Crystal & Symmetry & System & Method & Remark & Result & observed \\
\hline
Mg$_{5}$Zr$_{4}$ intermetallic & I4/mmm & (110) surface plane, 13.9 Å thick layer & WC & - & vacuum work function 3.1 eV & - \\
HfCuSn intermetallic & I4/mmm & Sb substituting for Sn (Sb$_{\mathrm{Sn}}$), site fraction 1/10 & PBEsol & - & energy of substitution -0.3 eV & - \\
strontium oxide SrO$_{2}$ & Immm & (100) surface plane, 10.5 Å thick layer & HSE06 & - & electron affinity (EA) 0.8 eV & - \\
hafnium molybdenum nitride HfMoN$_{2}$ & Pnma & (010) surface plane, 4.5 Å thick layer & rev-vdW-DF2 & doubtful: it includes the strain energy of another functional's geometry & surface energy γ 2.7 J m⁻² & - \\
La$_{6}$Al$_{2}$NO & Fm$\bar{3}$m & Fe substituting for Al (Fe$_{\mathrm{Al}}$), site fraction 1/8 & HSE06 & - & maximum spin magnetic moment on a single atom 3.666 μB & - \\
Ca4BiTe2I & I4/mmm & - & LDA & - & hole effective mass (harmonic mean over directions) 0.356 m₀ & - \\
Sb$_{4}$Se$_{3}$Te$_{3}$(010) & Immm & 9.1 Å thick layer & LDA & - & theoretical bandgap 0.0 eV & bulk Sb2Se1.5Te1.5 (alloy): optical gap = 0.09 eV (optical properties) \\
titanium niobium vanadium oxide Ti$_{2}$NbVO$_{8}$ & Imm2 & (010) surface plane, 9.8 Å thick layer & r²SCAN & - & surface energy γ 0.8 J m⁻² & - \\
Ba$_{4}$Ag$_{3}$Cu intermetallic & Pmm2 & neutral Ba monovacancy (V$_{\mathrm{Ba}}$) (next to 7 Ag), vs. pure elements, 32 atoms/cell & r²SCAN & - & ΔE$_{f}$ 1.6 eV & - \\
hafnium titanium niobium silicide HfTiNbSi$_{6}$ & Cm & neutral Si monovacancy (V$_{\mathrm{Si}}$) (next to 1 Nb, 5 Si and 4 Ti), cell size N$_{atoms}$ = 36 & r²SCAN & - & average outward displacement of the defect's nearest neighbors 0.010 Å; largest displacement magnitude among host-lattice atoms 0.099 Å & - \\
Ga$_{3}$AlBAs$_{5}$ & Imm2 & - & MACE-MPA-0+D3(BJ) (machine-learned potential) & - & lowest Γ-point phonon frequency excluding acoustic modes (imaginary reported as negative) 56.35 1/cm & - \\
HfZrSeTe$_{3}$ & Cm & I substituting for Te (I$_{\mathrm{Te}}$) (site 2 of 3), site fraction 1/18 & r2SCAN+D3(BJ) & - & density of states N(E) averaged over approximately E$_{F}$ ± 0.4 eV 0.260 states/eV per atom & - \\
Nb6RhAu & Pm-3 & Hf substituting for Nb, 1 in 24 & optB88-vdW & doubtful: it includes the strain energy of another functional's geometry & energy of substitution -0.4 eV & - \\
rubidium silver nickel fluoride Rb$_{2}$AgNiF$_{6}$ & Fm$\bar{3}$m & - & r²SCAN & - & lattice parameter a 8.416 Å; mass density 5.032 g/cc; average nearest-neighbour interatomic distance 2.177 Å; smallest interatomic separation 1.934 Å & - \\
ScRhCu$_{2}$ intermetallic & I4/mmm & - & LDA & - & bulk modulus B$_{0}$ 175 GPa & - \\
alpha-AgGaO$_{2}$ & - & - & HSE06 & - & bulk modulus B$_{0}$ 156 GPa & bulk modulus = 172 GPa (delafossite, powder, high-pressure X-ray diffraction) \\